Computed values

Calculations on C2VW (Pmm2, orthorhombic) (-1.5% biaxial strain in the (100) plane) with vdW-DF-C09 yield an atomic volume of 9.6 Å3/atom.

With rigid-ion Morse (force field), we obtain for MgO2Zn (P3m1, trigonal) an atomic volume of 11.8 Å3/atom.

With DFT (PBEsol), we obtain for LaLiO6Sn2 (P4/mmm, tetragonal) an atomic volume of 13.2 Å3/atom.

Calculations on wurtzite AlSb (P63mc) (+0.75% biaxial strain in the (0001) plane) with CHGNet 0.3.0+D3(BJ) (machine-learned potential) yield an atomic volume of 28.9 Å3/atom. Experiment gives unstrained AlSb (F-43m) a volume of 28.86 Å³/atom (diffraction).

Calculations on AlBiInP (R3m, rhombohedral) with DFT (PBEsol) yield an atomic volume of 28.1 Å3/atom.

Calculations on AlAs4Ga3 (Pm, monoclinic) (-2% biaxial strain in the (001) plane) with DFT (PBEsol) yield an atomic volume of 22.3 Å3/atom.

With DFT (PBE), we obtain for GaIn3Te4 (I422, tetragonal) an atomic volume of 32.0 Å3/atom.

Calculations on FeCo3 (P-3m1) (P-3m1 order with 25% unlike pairs) with MACE-MPA-0 (machine-learned potential) yield an atomic volume of 11.3 Å3/atom.

With DFT (PBEsol), we obtain for Cl3PY2 (P4/mmm, tetragonal) (-1.5% biaxial strain in the (100) plane) an atomic volume of 25.3 Å3/atom.

Calculations on TiGeO4 (F-43m) (at 6 GPa) with rSCAN yield an atomic volume of 21.6 Å3/atom.

With DFT (PBE), we obtain for wurtzite gallium arsenide (P63mc, hexagonal) (-1.2% biaxial strain in the (0001) plane) an atomic volume of 23.2 Å3/atom. In the lab, unstrained GaAs (F-43m) shows a volume of 22.59 Å³/atom (diffraction).

With SevenNet-l3i5 (machine-learned potential), we obtain for Nb2O10SbTa (P4mm, tetragonal) an atomic volume of 19.3 Å3/atom.

With DFT (PBE), we obtain for Co5Fe6Ni (Pmmm, orthorhombic) (-0.8% uniaxial strain along [010]) an atomic volume of 11.5 Å3/atom.

With DFT (PBE), we obtain for La2O10Ti3Zn (I-4m2, tetragonal) (+0.8% biaxial strain in the (110) plane) an atomic volume of 12.8 Å3/atom.

With DFT (r2SCAN), we obtain for GaN2Y (P4/mmm, tetragonal) an atomic volume of 12.6 Å3/atom.

With DFT (PBE), we obtain for cubic niobium carbide (-0.8% biaxial strain in the (001) plane) an atomic volume of 11.1 Å3/atom. Experiment gives unstrained NbC (Fm-3m) a volume of 11.16 Å³/atom (diffraction).

Calculations on TaMo (Cmmm) with SevenNet-0 (machine-learned potential) yield an atomic volume of 17.0 Å3/atom.

Calculations on CsCu2I3 (Cmcm, orthorhombic) with SevenNet-0+D3(BJ) (machine-learned potential) (remark: doubtful: it relaxed to a cell whose proportions differ from the given one's by over 8%) yield an atomic volume of 33.0 Å3/atom. In experiments on CsCu2I3 (Cmcm), the volume is 35.30 Å³/atom (diffraction).

Calculations on AlBNP (R3m, rhombohedral) (+2% biaxial strain in the (0001) plane) with DFT (PBEsol) yield an atomic volume of 11.8 Å3/atom.

With SevenNet-0 (machine-learned potential), we obtain for Mg2O3Zn (I4/mmm, tetragonal) (+1.5% biaxial strain in the (001) plane) an atomic volume of 10.0 Å3/atom.

With PBE+U, we obtain for Ag12As7Eu2 (P-6, hexagonal) an atomic volume of 20.6 Å3/atom.

Calculations on KLaO6Sn2 (P4/mmm, tetragonal) (-3% uniaxial strain along [001]) with DFT (PBEsol) yield an atomic volume of 13.2 Å3/atom.

Calculations on BiO6Sr2Ta (P4/mmm, tetragonal) with SevenNet-0 (machine-learned potential) yield an atomic volume of 15.6 Å3/atom.

With PBE+D3(BJ), we obtain for cristobalite silica (P41212, tetragonal) an atomic volume of 13.9 Å3/atom. As measured, it has a volume of 14.40 Å³/atom (338 K, diffraction).